Q: What does rigid-ion Morse (force field) give for MgTiO3 (C2/m) (remark: doubtful: it relaxed to a cell whose proportions differ from the given one's by over 8%)?
A: The volume is 11.6 Å^3/atom.
When MgTiO3 (R-3) is measured, the volume is 10.25 Å³/atom (diffraction).

Task: estimate the r2SCAN+D3(BJ) result for AuF2 (Cmce) (-1% uniaxial strain along [001]).
Answer: a-axis length 5.974 Å, lattice parameter b 5.909 Å, c lattice constant 5.149 Å, theoretical density 8.585 g/cm³, average nearest-neighbor distance 2.088 Å and shortest bond length from F to its first coordination sphere 2.088 Å

Task: estimate the DFT-r2SCAN result for ZrAg₂K₂S₄ (C222).
Answer: volume 26.6 Å^3/atom

Q: What does MACE-MPA-0 (machine-learned potential) give for stannite-type HgCu₂GeS₄ (uniaxial strain ∥ [110]: -2.25%, transverse dimensions constant)?
A: The E_strain is 3.628 meV/atom and the σ_uniaxial (tensile > 0) is -2.555 GPa.